Calculated properties

PET-OMat-S (machine-learned potential) run on SnAu5 (F-43m) finished: ΔH_f = 0.0 eV per atom [measured: SnAu5 (ζ′, hcp, R32): formation enthalpy = -34.8 kJ/mol, or -0.0601 eV/atom]
LDA run on δ-Pd2Al3 (P-3m1) finished: ΔH_f = -0.8 eV per atom
PET-OMat-S (machine-learned potential) run on GaSbBP3 (P3m1) finished: ΔH_f = 0.1 eV per atom
PBEsol run on RuCoNiAl3 (P4mm) finished: ΔH_f = -0.6 eV per atom
TPSS run on W3Ni (Pm-3m) finished: ΔH_f = 0.2 eV per atom
PBE run on AlNbC2 (P3m1) finished: ΔH_f = 0.0 eV per atom
PET-OMAD-S (machine-learned potential) run on LiAlSi (P4/nmm) finished: ΔH_f = -0.2 eV per atom
PBE run on wurtzite cadmium telluride finished: ΔH_f = -0.5 eV per atom [measured: CdTe (zincblende, F-43m): formation enthalpy = -22.1 kcal/mol]
MACE-MPA-0 (machine-learned potential) run on BaLi5 (P6/mmm) finished: ΔH_f = 0.0 eV per atom
PBEsol run on TiZr2N3 (I4/mmm) finished: ΔH_f = -1.9 eV per atom
PBEsol run on TiWRuAl (F-43m) finished: ΔH_f = -0.2 eV per atom
PET-OMAD-S (machine-learned potential) run on B2 lithium iodide finished: ΔH_f = -1.1 eV per atom [measured: LiI (cubic, Fm-3m): formation enthalpy = -1.401 eV/atom (298 K)]
r²SCAN run on WMoB (P3m1) finished: ΔH_f = -0.2 eV per atom
AM05 run on AgTi3 (I4/mmm) finished: ΔH_f = 0.1 eV per atom
LAK run on Pt3Ga (I4/mcm) (remark: doubtful: it includes the strain energy of another functional's geometry) finished: ΔH_f = -0.4 eV per atom [measured: Pt3Ga (Pm-3m): formation enthalpy = -165 kJ/mol, or -0.428 eV/atom (powder, direct synthesis calorimetry at 1373 K)]
MACE-MPA-0 (machine-learned potential) run on Ta2VWC2 (P3m1) finished: ΔH_f = -0.5 eV per atom
r²SCAN run on Hf3MoN4 (P-6m2) finished: ΔH_f = -1.4 eV per atom
PET-OMAD-S (machine-learned potential) run on Pb3CdS4 (R-3m) finished: ΔH_f = -0.5 eV per atom
PBEsol run on TiAg (P-3m1) finished: ΔH_f = 0.0 eV per atom [measured: TiAg (P4/nmm): formation enthalpy = -3.199 kJ/mol (powder, direct synthesis calorimetry)]
PBE run on SnZn2O3 (I4/mmm) (remark: doubtful: it includes the strain energy of another functional's geometry) finished: ΔH_f = -1.0 eV per atom
PBE run on RuW2MoC4 (Pmm2) finished: ΔH_f = 0.0 eV per atom
AM05 run on AuZnAs (F-43m) finished: ΔH_f = 0.1 eV per atom
PBE run on FeSeS (P2/m), (1,1) superlattice finished: ΔH_f = -0.4 eV per atom
PBE run on B2 cobalt aluminide (remark: doubtful: it includes the strain energy of another functional's geometry) finished: ΔH_f = -0.6 eV per atom [measured: formation enthalpy = -110.5 kJ/mol (cubic, 298 K)]
LDA run on MgCu2Ge (Fm-3m) finished: ΔH_f = 0.0 eV per atom
PBE run on chalcopyrite silver indium sulfide (I-42d) finished: ΔH_f = -0.4 eV per atom
r²SCAN run on W2MoN3 (P-6m2) finished: ΔH_f = -0.3 eV per atom
PET-OMAD-S (machine-learned potential) run on Cd2ZnTe3 (I-4m2) finished: ΔH_f = -0.4 eV per atom
PBEsol run on Au2AgIn (P3m1) finished: ΔH_f = 0.0 eV per atom
r²SCAN run on Cr3Si-type trimolybdenum silicide finished: ΔH_f = -0.3 eV per atom [measured: formation enthalpy = -117 kJ/mol (298 K)]
PET-OMAD-S (machine-learned potential) run on ReP2 (P6_3/mmc) finished: ΔH_f = 0.1 eV per atom
LDA run on RhNiAl2 (P4/mmm) finished: ΔH_f = -0.9 eV per atom